* Y2Pt5Cu5 (space group Pmmm), neutral Pt vacancy (next to 4 Cu, 5 Pt and 3 Y), 24-atom cell: v2-sregTM near-Fermi-level density of states (DOS, window half-width ≈ 0.4 eV) 0.378 states/eV per atom
* Ti6CoGa2 (space group P-62m), neutral Ti vacancy (13-fold site), 27-atom cell: r²SCAN+rVV10 near-Fermi-level density of states (DOS, window half-width ≈ 0.4 eV) 1.003 states/eV per atom
* γ-MoC, nickel substitutional on molybdenum (Ni_Mo), 1-in-18 replacement: HISS near-Fermi-level density of states (DOS, window half-width ≈ 0.4 eV) 0.188 states/eV per atom
* ZrNiSi (space group P4/nmm), copper substitutional on nickel (Cu_Ni), 1-in-8 replacement: DFT-PBEsol near-Fermi-level density of states (DOS, window half-width ≈ 0.4 eV) 0.591 states/eV per atom
* CdAuIn (space group F-43m): DFT-PBEsol near-Fermi-level density of states (DOS, window half-width ≈ 0.4 eV) 0.338 states/eV per atom
* C15 HfFe2, tantalum substitutional on hafnium (Ta_Hf), dopant: Ta, 25%: DFT (r2SCAN) near-Fermi-level density of states (DOS, window half-width ≈ 0.4 eV) 0.556 states/eV per atom, spin polarization P close to the Fermi level -0.32 %, net spin magnetisation per cell 14.86 Bohr magnetons, maximum site-projected spin moment 2.434 Bohr magnetons
* GaAl6P3As4 (space group P-1): hybrid DFT (HSE06) near-Fermi-level density of states (DOS, window half-width ≈ 0.4 eV) 0.297 states/eV per atom
* Ti3Ge (space group Pm-3n), gallium substitutional on germanium (Ga_Ge), 1-in-8 replacement: HSEsol near-Fermi-level density of states (DOS, window half-width ≈ 0.4 eV) 0.994 states/eV per atom
* L12 MnPt3: r²SCAN+rVV10 near-Fermi-level density of states (DOS, window half-width ≈ 0.4 eV) 0.683 states/eV per atom, maximum site-projected spin moment 4.025 Bohr magnetons; vs measured: ordered moment = 3.6 μB (for Mn, 77 K, neutron diffraction with magnetization)
* Co6Ga5Ge (space group Cmmm), neutral Co vacancy (next to 6 Co, 7 Ga and 1 Ge), 36-atom cell: DFT-PBEsol near-Fermi-level density of states (DOS, window half-width ≈ 0.4 eV) 0.587 states/eV per atom, spin polarization P close to the Fermi level 4.23 %, net spin magnetisation per cell 1.571 Bohr magnetons, maximum site-projected spin moment 0.427 Bohr magnetons
* NbVC (space group P3m1), sulfur substitutional on carbon (S_C) (next to 6 V), 1-in-12 replacement: DFT-PBEsol near-Fermi-level density of states (DOS, window half-width ≈ 0.4 eV) 0.626 states/eV per atom
* MoPd6Zn (space group P4/mmm), neutral molybdenum-site vacancy (V_Mo), 32-atom simulation cell: HSE12 near-Fermi-level density of states (DOS, window half-width ≈ 0.4 eV) 0.458 states/eV per atom
* NbNi2Te2Se (space group P-1), neutral nickel on the selenium site (Ni_Se), 36-atom simulation cell: BEEF-vdW near-Fermi-level density of states (DOS, window half-width ≈ 0.4 eV) 0.677 states/eV per atom
* MgTiCu4In2 (space group P4/mmm): DFT-PBEsol near-Fermi-level density of states (DOS, window half-width ≈ 0.4 eV) 0.356 states/eV per atom
* Ti3Se4 (space group P63/m), Ge substituting for Ti, 1 in 12: hybrid DFT (HSE06) near-Fermi-level density of states (DOS, window half-width ≈ 0.4 eV) 0.374 states/eV per atom
* Sc3In2Al (space group P4/mmm), neutral scandium on the indium site (Sc_In), 24-atom simulation cell: LAK near-Fermi-level density of states (DOS, window half-width ≈ 0.4 eV) 0.752 states/eV per atom
* Ti3FeS6 (space group P-31c): r²SCAN-L near-Fermi-level density of states (DOS, window half-width ≈ 0.4 eV) 0.539 states/eV per atom, spin polarization P close to the Fermi level -31.65 %, maximum site-projected spin moment 3.182 Bohr magnetons
* NiAl7 (space group Fm-3m), neutral nickel-site vacancy (V_Ni), 64-atom simulation cell: hybrid DFT (HSE06) (remark: doubtful) near-Fermi-level density of states (DOS, window half-width ≈ 0.4 eV) 0.369 states/eV per atom
* Mo2Sb3 (space group C2/m), cadmium substitutional on antimony (Cd_Sb) (site 3 of 3), 1-in-18 replacement: optB88-vdW (remark: doubtful: the average over energy may be far from the value at the Fermi level itself, and can even change the other way) near-Fermi-level density of states (DOS, window half-width ≈ 0.4 eV) 0.507 states/eV per atom
* Sc2SnAs (space group R-3m), hafnium substitutional on scandium (Hf_Sc), 1-in-14 replacement: HISS near-Fermi-level density of states (DOS, window half-width ≈ 0.4 eV) 0.282 states/eV per atom
* Nb2WAlC2 (space group P63mc): vdW-DF-cx near-Fermi-level density of states (DOS, window half-width ≈ 0.4 eV) 0.398 states/eV per atom
* CrIrGa2 (space group Fm-3m): r²SCAN+rVV10 near-Fermi-level density of states (DOS, window half-width ≈ 0.4 eV) 0.371 states/eV per atom, spin polarization P close to the Fermi level 56.34 %, maximum site-projected spin moment 3.374 Bohr magnetons
* Sc3Cu2Al7 (space group C2/m): hybrid DFT (HSE06) near-Fermi-level density of states (DOS, window half-width ≈ 0.4 eV) 0.324 states/eV per atom
* Sr2NiAuAl4 (space group Pm): MS1 near-Fermi-level density of states (DOS, window half-width ≈ 0.4 eV) 0.443 states/eV per atom
* Cu2AsO4 (space group I41/amd): hybrid DFT (HSE06) near-Fermi-level density of states (DOS, window half-width ≈ 0.4 eV) 0.245 states/eV per atom, spin polarization P close to the Fermi level -99.71 %, maximum site-projected spin moment 0.406 Bohr magnetons
* MoPd12Sn3 (space group P4/mmm): MS0 near-Fermi-level density of states (DOS, window half-width ≈ 0.4 eV) 0.425 states/eV per atom, spin polarization P close to the Fermi level 21.92 %, maximum site-projected spin moment 1.025 Bohr magnetons
* TaW3S5Se3 (space group P1), antimony substitutional on selenium (Sb_Se) (site 3 of 3), 1-in-6 replacement: r²SCAN+D3(BJ)+SOC near-Fermi-level density of states (DOS, window half-width ≈ 0.4 eV) 0.370 states/eV per atom
* Zr2In (space group P63/mmc), neutral hydrogen interstitial defect (H_i), 36-atom simulation cell: N12 near-Fermi-level density of states (DOS, window half-width ≈ 0.4 eV) 1.017 states/eV per atom
* BaPdCuSb2 (space group P4/nmm): HSEsol near-Fermi-level density of states (DOS, window half-width ≈ 0.4 eV) 0.330 states/eV per atom
* Ga5N4As (space group R3m), neutral nitrogen-site vacancy (V_N) (site 4 of 4), 30-atom simulation cell: DFT-PBEsol (remark: doubtful: it relaxed to a cell whose proportions differ from the given one's by over 8%) near-Fermi-level density of states (DOS, window half-width ≈ 0.4 eV) 0.215 states/eV per atom
* Rb3As2 (space group C2/c): DFT (LDA) near-Fermi-level density of states (DOS, window half-width ≈ 0.4 eV) 0.830 states/eV per atom
* Ba2MgAu4Zn3 (space group P-4m2), neutral barium-site vacancy (V_Ba), 30-atom simulation cell: DFT-PBEsol near-Fermi-level density of states (DOS, window half-width ≈ 0.4 eV) 0.465 states/eV per atom